In experiments on CaTe2O5 (P21/c), the volume is 16.87 Å³/atom (293 K, diffraction). BLYP predicts that CaTe<sub>2</sub>O<sub>5</sub> (space group P2<sub>1</sub>/c, no. 14) has an average volume per atom of 19.7 Å³ per atom.

As measured, Sm2O3 (C2/m) has a volume of 14.97 Å³/atom (diffraction). AM05 predicts that Sm<sub>2</sub>O<sub>3</sub> (space group C2/m, no. 12) has an average volume per atom of 14.7 Å³ per atom.

Experiment gives ZrO2 (Fm-3m) a volume of 11.34 Å³/atom (diffraction). HSE gives cubic ZrO<sub>2</sub> (space group Fm-3m, no. 225) an average volume per atom of 10.9 Å³ per atom.

PBE+D3 predicts that CeRhIn5 (space group P4/mmm) has an average volume per atom of 23.1 Å³ per atom.

In the lab, RuGa (Pm-3m) shows a volume of 13.64 Å³/atom (diffraction). LAK predicts that B2 RuGa (space group Pm-3m) has an average volume per atom of 14.0 Å³ per atom.

Experimentally, LiF (Fm-3m) has a volume of 8.17 Å³/atom (diffraction). vdW-DF3-opt2 gives LiF an average volume per atom of 8.1 Å³ per atom.

When Cs2Hg3S4 (Ibam) is measured, the volume is 29.19 Å³/atom (293 K, diffraction). vdW-DF-cx predicts that Cs<sub>2</sub>Hg<sub>3</sub>S<sub>4</sub> (space group Ibam, no. 72) has an average volume per atom of 28.8 Å³ per atom.

vdW-DF3-opt2 predicts that chalcopyrite LiInTe<sub>2</sub> has an average volume per atom of 33.2 Å³ per atom.

In experiments on GaF3 (R-3c), the volume is 11.77 Å³/atom (293 K, diffraction). vdW-DF2 predicts that alpha-GaF<sub>3</sub> has an average volume per atom of 12.4 Å³ per atom.

optB88-vdW gives Ir<sub>2</sub>S<sub>3</sub> (space group Pbcn, no. 60) an average volume per atom of 16.2 Å³ per atom.

r²SCAN+D4 predicts that Hf2InC MAX phase (space group P63/mmc) has an average volume per atom of 17.5 Å³ per atom.

In experiments on Sr3Cu2Sc2O5S2 (I4/mmm), the volume is 15.42 Å³/atom (diffraction). GGA-PBE gives Sr3Cu2Sc2O5S2 (space group I4/mmm) an average volume per atom of 15.7 Å³ per atom.

When Na2CdGe2S6 (Cc) is measured, the volume is 23.93 Å³/atom (293 K, diffraction). optB86b-vdW predicts that Na<sub>2</sub>CdGe<sub>2</sub>S<sub>6</sub> (space group Cc, no. 9) has an average volume per atom of 24.0 Å³ per atom.

revPBE+D3 gives Sc<sub>3</sub>CrO<sub>6</sub> (space group R-3, no. 148) an average volume per atom of 11.3 Å³ per atom.

Experiment gives CrPt3 (Pm-3m) a volume of 14.52 Å³/atom (diffraction). HSEsol predicts that L12 CrPt<sub>3</sub> (space group Pm-3m, no. 221) has an average volume per atom of 14.5 Å³ per atom.

As measured, PdSe (P42/mbc) has a volume of 19.50 Å³/atom (153 K, diffraction). r²SCAN+D3 predicts that PdSe (space group P42/mbc) has an average volume per atom of 19.8 Å³ per atom.

Experiment gives OsAs2 (Pnnm) a volume of 16.82 Å³/atom (diffraction). GGA-PBE gives marcasite-type OsAs<sub>2</sub> an average volume per atom of 17.4 Å³ per atom.

As measured, Mo2N (I41/amd) has a volume of 11.76 Å³/atom (diffraction). r²SCAN+rVV10 gives beta-Mo<sub>2</sub>N an average volume per atom of 11.9 Å³ per atom.

Experiment gives Ni2P (P-62m) a volume of 11.17 Å³/atom (diffraction). PBE+U predicts that Ni<sub>2</sub>P (space group P-62m, no. 189) has an average volume per atom of 12.1 Å³ per atom.

In experiments on BPO4 (I-4), the volume is 10.38 Å³/atom (diffraction). revPBE predicts that cristobalite-like BPO<sub>4</sub> has an average volume per atom of 11.3 Å³ per atom.

In experiments on Zr (P63/mmc), the volume is 23.28 Å³/atom (diffraction). B3LYP predicts that hexagonal close-packed Zr has an average volume per atom of 24.1 Å³ per atom.

Measurements on CsCdAuS2 (Cmme) find a volume of 27.93 Å³/atom (diffraction). r²SCAN+D4 predicts that CsCdAuS<sub>2</sub> (space group Cmme, no. 67) has an average volume per atom of 28.1 Å³ per atom.

When Ba2TiO4 (P21/c) is measured, the volume is 17.65 Å³/atom (diffraction). MACE-MPA-0 (a learned potential that was trained on PBE), at its own relaxed structure and not DFT's predicts that monoclinic Ba<sub>2</sub>TiO<sub>4</sub> has an average volume per atom of 18.5 Å³ per atom.

Measurements on Cu (Fm-3m) find a volume of 11.81 Å³/atom (diffraction). rVV10 predicts that Cu (space group Fm-3m) has an average volume per atom of 12.1 Å³ per atom.